According to PBEsol, at 300 K with vibrations, BaMg₂Au₄ in No. 139 has a PBEsol volume at 300 K including vibrational effects of 21.35 A^3/atom.
According to HSE06, SrBiO₂Cl in No. 107 has a theoretical VBM–CBM gap of 3.13 eV. In experiments on SrBiO2Cl (Cmcm), the band gap is 3.5 eV (powder).
According to r2SCAN, Tl₂Cu₂Se₃ in No. 139 has a cell volume per atom of 23.5 A^3/atom.
According to PBEsol, Pd₃Pt₂ZnSe in No. 25 (wavelength: 633, thickness: 10) has a minimum plasma frequency over polarization directions of 1.97 eV, an intermediate-to-maximum principal plasma frequency ratio of 0.91, a reflectance at 633 nm of 69 %, a localised surface plasmon Q factor (−ε1/ε2) for 633 nm light of 0.58, a L* of 84 and an a* (redness/greenness) of 4.
According to r2SCAN, of the electrons alone, at long wavelengths, Li10Sc3TeBr17 in P2/m has an index of refraction (n) of 1.894 and a birefringence of 0.065.
According to G0W0 with spin-orbit coupling, K₄BaSi₃O₉ in No. 40 has a theoretical VBM–CBM gap of 7.46 eV.
At the r2SCAN, for the best-conducting or the mean polarisation level, PbSbTe₂ in No. 166 shows an energy of the lowest-lying plasmon mode for the most conducting or the mean polarization of 15.47 eV.
At the PBEsol level, TiNiP₈ in No. 163 shows a ΔEf of -0.45 eV per atom.
At the PBEsol with the coupling to phonons level, ZrCu2Zn in Fm-3m shows a γ of 4.07 mJ/(mol K²).
At the r2SCAN level, pyrochlore lutetium stannate shows a modulus of rigidity of 105 GPa and an elastic modulus (E) of 267 GPa.
At the r2SCAN level, Sc₂WO₆ in No. 150 shows a crystallographic density Dx of 5.84 g/cm^3, a ΔE vs. competing phases of -9 meV atom⁻¹ and an E_coh of 6.88 eV per atom.
According to r2SCAN, Zn2GaSbN4 in I-4 has a cell volume per atom of 12.4 A^3/atom.
According to r2SCAN, HgNbS2 in P-6m2 has a total magnetic moment per atom of 0.00 μB/atom.
According to r2SCAN, Y3NiGa3Si2 in P-62m has a cell volume per atom of 18.7 A^3/atom.
According to r2SCAN, ZrCl₃ (zirconium(III) chloride) in No. 12 has a high-frequency relative permittivity of 4.27.
At the r2SCAN level, TlCN in No. 160 shows a high-frequency relative permittivity of 3.88, a frequency of the lowest-lying optic mode at the zone centre of 67 cm⁻¹ and a maximum phonon frequency ω_max at Γ (with NAC) of 2107 cm⁻¹.
According to HSE06, AgScS₂ in No. 227 has a total magnetic moment per atom of 0.00 μB/atom.
At the HSE06 level, Ca₂Mg₂WSb₂O₁₂ in No. 12 shows a theoretical VBM–CBM gap of 4.40 eV.
According to PBE, averaged at 300 K, Tl₂CuTaSe₄ in No. 70 has a mean hole effective mass mh* of 1.18 mₑ.
According to r2SCAN+D4, AlPS₄ (aluminium thiophosphate) in No. 112 has a cell volume per atom of 24.3 A^3/atom. In the lab, AlPS4 (P222) shows a volume of 23.99 Å³/atom (diffraction).
According to Boltzmann equation in r2SCAN+rVV10, PdZr2Se2S4 in P-3m1 (temperature: 300) has a κl,avg (300 K, phonon BTE, r2SCAN) of 14.53 W/(m·K), a r2SCAN BTE phonon thermal conductivity κph in the direction of poorest heat conduction at 300 K of 0.83 W/(m·K) and a relative coherence contribution to the lattice thermal conductivity at 300 K (BTE, r2SCAN) of 1 %.
At the r2SCAN with independent particles and HSE06's gap level, BaAg₂S₂ in No. 164 (gap: HSE06, wavelength: 589, thickness: 500) shows a polarization anisotropy of the absorption onset of 0.14 eV, an absorption coefficient at 589 nm of 1.87 per μm, a theoretical maximum solar cell efficiency for a film 500 nm thick of 21.6 % and an electronic contribution to the relative permittivity at the independent-particle level of 6.10.
At the r2SCAN level, Zn₂Mo₃O₈ in No. 186 shows a cell volume per atom of 11.0 A^3/atom. In the lab, it shows a volume of 11.06 Å³/atom (293 K, diffraction).
According to PBEsol, NbMoN in P4/nmm has a logarithmic average phonon frequency ω_log of 25.7 meV, a clean-limit London penetration depth of 42 nm, a coherence length ξ of the defect-free superconductor of 1028 nm, a superconducting gap variation over the Fermi surface of 266 % and a λ⟨ω²⟩ of 453 meV².
At the HSE06 level, CsPdTlSb₂ in No. 63 shows a theoretical VBM–CBM gap of 0.59 eV.
According to r2SCAN+rVV10, SrHf2Se4 in P2/m has a minimum plasma frequency over polarization directions of 1.59 eV, a flat-surface solar absorptance of 60 %, a localised surface plasmon Q factor (−ε1/ε2) for 633 nm light of 0.00, a reflectance at 633 nm of 16 %, a daylight transmittance at a film thickness of 200 nm of 6 % and a polarization contrast in reflectance at 633 nm of 21 points.
At the r2SCAN+rVV10 level, RbMg₄PbBi₂ in No. 123 shows a cell volume per atom of 30.7 A^3/atom.
According to r2SCAN, NaBaAlH6 in F-43m has a total magnetic moment per atom of 0.00 μB/atom.
At the linear response in PBEsol level, PdSeS in No. 198 shows a dimensionless e-ph coupling constant of 0.99.
According to r2SCAN, MgZnSbN₃ in No. 8 has a crystallographic density Dx of 5.32 g/cm^3, a ΔE vs. competing phases of 67 meV atom⁻¹ and an E_coh of 3.56 eV per atom.
At the HSE06, on the structure from r2SCAN level, alpha-Bi₂O₂(SeO₃) in No. 39 shows an ε∞ (HSE06) of 4.43.
According to r2SCAN, Li₃Pb in No. 225 has a ΔEf of -0.39 eV per atom.